DFT results

Q: What does DFT-PBEsol give for Pt3Ga (space group I4/mcm)?
A: The mean density of states in a window of roughly ±0.4 eV centred on E$_F$ is 0.531 states/eV per atom.

Task: estimate the DFT-PBEsol result for cubic CaPb$_3$ intermetallic (space group No. 221) (remark: doubtful).
Answer: mean density of states in a window of roughly ±0.4 eV centred on E$_F$ 0.480 states/eV per atom

Task: estimate the DFT (LDA) result for Au.
Answer: mean density of states in a window of roughly ±0.4 eV centred on E$_F$ 0.301 states/eV per atom, Hill shear modulus 25.53 GPa, Hill Young's modulus E$_H$ 73.37 GPa, elastic stiffness constant C$_{11}$ 212.9 GPa, elastic stiffness constant C$_{12}$ 184.1 GPa and elastic stiffness constant C$_{44}$ 37.44 GPa
As measured, it has a shear modulus of 27 GPa (polycrystal, pure, annealed), a Young's modulus of 79 GPa (annealed), a C11 of 186 GPa (fcc, single crystal, 298 K), a C12 of 164.5 GPa (single crystal) and a C44 of 42 GPa (fcc).

Q: What does SCAN give for rock-salt SnSb (space group Fm-3m)?
A: The mean density of states in a window of roughly ±0.4 eV centred on E$_F$ is 0.471 states/eV per atom.

Q: What does DFT-PBE give for Rh?
A: The mean density of states in a window of roughly ±0.4 eV centred on E$_F$ is 1.363 states/eV per atom.

Task: estimate the DFT-PBEsol result for L12 AgPd$_3$.
Answer: mean density of states in a window of roughly ±0.4 eV centred on E$_F$ 0.928 states/eV per atom, Hill shear modulus 57.50 GPa, Hill Young's modulus E$_H$ 155.9 GPa, highest Γ-point phonon frequency of the simulation cell 219.9 cm-1, Poisson's ratio (Hill) 0.356 and longitudinal sound speed in the polycrystalline material 4.660 km s⁻¹

Task: estimate the DFT-PBE result for orthorhombic hafnium scandium boride HfScB$_4$ (space group No. 47).
Answer: mean density of states in a window of roughly ±0.4 eV centred on E$_F$ 0.200 states/eV per atom and ΔH$_{mix}$ relative to HfB$_2$ (P6/mmm) and ScB$_2$ (P6/mmm) -17.94 meV atom⁻¹

Q: What does vdW-DF-C09 give for tetragonal titanium niobium carbide TiNbC$_2$ (space group No. 123) ((1+1) SL)?
A: The mean density of states in a window of roughly ±0.4 eV centred on E$_F$ is 0.313 states/eV per atom.

Task: estimate the DFT-PBEsol result for L12 Pt$_3$Sn.
Answer: mean density of states in a window of roughly ±0.4 eV centred on E$_F$ 0.338 states/eV per atom, Hill shear modulus 67.50 GPa, Hill Young's modulus E$_H$ 184.5 GPa, elastic stiffness constant C$_{11}$ 300.4 GPa, elastic stiffness constant C$_{12}$ 196.6 GPa and elastic stiffness constant C$_{44}$ 80.48 GPa

Q: What does MS2 give for fluorite-type NbH2 (space group Fm-3m)?
A: The mean density of states in a window of roughly ±0.4 eV centred on E$_F$ is 0.366 states/eV per atom.

Q: What does LDA (VWN) give for Y3Ag2Ir (space group P-3m1)?
A: The mean density of states in a window of roughly ±0.4 eV centred on E$_F$ is 0.645 states/eV per atom.

Task: estimate the DFT-PBEsol result for L12 ScAl3 (space group Pm-3m).
Answer: mean density of states in a window of roughly ±0.4 eV centred on E$_F$ 0.326 states/eV per atom, Hill shear modulus 75.97 GPa, Hill Young's modulus E$_H$ 178.8 GPa, elastic stiffness constant C$_{11}$ 190.8 GPa, elastic stiffness constant C$_{12}$ 42.94 GPa and elastic stiffness constant C$_{44}$ 77.35 GPa
Experimentally, it has a shear modulus of 68 GPa and a Young's modulus of 166 GPa (L1_2, 298 K).

Q: What does DFT-r2SCAN give for cubic ordered Hf$_{0.75}$Ti$_{0.25}$C (space group No. 221)?
A: The mean density of states in a window of roughly ±0.4 eV centred on E$_F$ is 0.132 states/eV per atom.

Q: What does DFT (LDA) give for bcc Li (bcc starting configuration)?
A: The mean density of states in a window of roughly ±0.4 eV centred on E$_F$ is 0.490 states/eV per atom.

Task: estimate the revPBE result for cubic ordered Ba$_{0.5}$Sr$_{0.5}$ (space group No. 221).
Answer: mean density of states in a window of roughly ±0.4 eV centred on E$_F$ 1.470 states/eV per atom

Task: estimate the LAK result for cubic Y$_2$TlAg intermetallic (space group No. 225).
Answer: mean density of states in a window of roughly ±0.4 eV centred on E$_F$ 0.697 states/eV per atom

Task: estimate the LAK result for cubic ordered Ta$_{0.75}$Nb$_{0.25}$ (space group No. 225).
Answer: mean density of states in a window of roughly ±0.4 eV centred on E$_F$ 1.209 states/eV per atom

Q: What does revPBE give for B2 RuTi (space group Pm-3m)?
A: The mean density of states in a window of roughly ±0.4 eV centred on E$_F$ is 0.293 states/eV per atom.

Task: estimate the DFT (LDA) result for cubic AgIr$_3$ intermetallic (space group No. 221).
Answer: mean density of states in a window of roughly ±0.4 eV centred on E$_F$ 1.400 states/eV per atom and mixing energy relative to Ir and Ag in the Fm-3m structure 494.5 meV atom⁻¹

Task: estimate the revPBE result for Pd (remark: doubtful).
Answer: mean density of states in a window of roughly ±0.4 eV centred on E$_F$ 1.690 states/eV per atom

Q: What does DFT-PBEsol give for cubic NbV intermetallic (space group No. 221)?
A: The mean density of states in a window of roughly ±0.4 eV centred on E$_F$ is 1.544 states/eV per atom, the Hill shear modulus is 19.38 GPa, the Hill Young's modulus E$_H$ is 56.19 GPa, the highest Γ-point phonon frequency of the simulation cell is 246.8 cm-1, the mixing energy relative to V and Nb in the Im-3m structure is 57.93 meV atom⁻¹ and the Poisson's ratio (Hill) is 0.450.
When NbV (alloy, Im-3m) is measured, the shear modulus is 39.7 GPa (Hill average of constants from in-situ neutron diffraction), the Young's modulus is 109.7 GPa (Hill average of constants from in-situ neutron diffraction) and the Poisson's ratio is 0.381 (Hill average of constants from in-situ neutron diffraction).

Task: estimate the DFT-PBEsol result for NaTl-type LiZn (space group Fd-3m).
Answer: mean density of states in a window of roughly ±0.4 eV centred on E$_F$ 0.304 states/eV per atom, Drude ħω_p (rms average over x, y and z) 7.919 eV and direction-averaged ρλ 8.403 10⁻¹⁶ Ω m²

Q: What does DFT-r2SCAN give for D022 NbAl3 (space group I4/mmm)?
A: The mean density of states in a window of roughly ±0.4 eV centred on E$_F$ is 0.129 states/eV per atom.

Task: estimate the rSCAN result for WC-type NbN.
Answer: mean density of states in a window of roughly ±0.4 eV centred on E$_F$ 0.107 states/eV per atom